perovskite GdO$_{3}$Sc by DFT (PBE) → lattice constant a 5.774 Å, lattice constant b 8.015 Å, lattice constant c 5.510 Å, density 6.517 g/cm³, mean distance to the nearest neighbour 2.139 Å, mean distance from Sc to its 6 nearest neighbours 2.118 Å; vs experiment: a = 5.481, c = 7.929 Å (orthorhombic perovskite, Pbnm setting, on the paper's own axes), density 6.638 g/cm³ (perovskite, from unit-cell volume)
orthorhombic ordered Mg$_{0.2}$Zn$_{0.8}$Se$_{0.2}$Te$_{0.8}$ in Imm2, #44, (100) surface, 8.7-Å-thick slab by DFT (PBE) → mean distance to the nearest neighbour 2.596 Å, distance between the film's outermost nuclei 7.246 Å, shortest distance between two atoms 2.436 Å
orthorhombic intermetallic Sr$_{2}$Pt$_{2}$Cd in Immm, #71, (100) surface, 6.8-Å-thick slab by DFT (PBE) → work function 3.06 eV
A-type Eu$_{2}$O$_{3}$ by DFT (PBE) → lattice constant a 3.781 Å, lattice constant c 5.951 Å, density 7.933 g/cm³, mean distance to the nearest neighbour 2.344 Å, shortest distance between two atoms 2.274 Å; vs experiment: Eu2O3 (Ia-3): density 7.3 g/cm³ (X-ray density)
orthorhombic TaWN$_{2}$ (tantalum tungsten nitride) in Pmm2, #25, $\mathrm{Ru_{Ta}}$ (site 2 of 2), substituted fraction x = 1/6 by AM05 (remark: doubtful: it includes the strain energy of another functional's geometry) → substitution energy 2.86 eV
orthorhombic NbVN$_{2}$ (niobium vanadium nitride) in Pmma, #51, $\mathrm{Nb_{V}}^{0}$, 32-atom supercell, elemental reference states by SevenNet-0 (machine-learned potential) → formation energy 0.04 eV
monoclinic Ge$_{2}$PtSi$_{2}$Ta$_{2}$W in Pm, #6 by DFT (PBE) → volume 15.9 Å³/atom
WC-type TaC in P-6m2, Se substituting for C, 1 in 18 by DFT (PBE) → density of states within about 0.4 eV of the Fermi level 0.619 states/eV per atom
w-BN in P63mc, C substituting for N, 1 in 18 by non-SCC DFTB (tight binding) → calculated widest gap near the Fermi level 8.472 eV, calculated gap between filled and empty levels 0.000 eV; vs experiment: undoped BN (phase not stated): band gap 6.4 eV (300 K, indirect)
SnF4 in I4/mmm, sheet, 1 layer by rev-vdW-DF2 → cleavage energy 0.35 J/m2
orthorhombic ordered Ba$_{0.5}$Sr$_{0.5}$ZrO$_{3}$ in Imm2, #44 by rigid-ion Morse (force field) → volume 14.5 Å³/atom
B2 HfRu in Pm-3m, (110) surface, 4.5 Å film by DFT (PBE) → density of states within about 0.2 eV of the Fermi level 0.639 states/eV per atom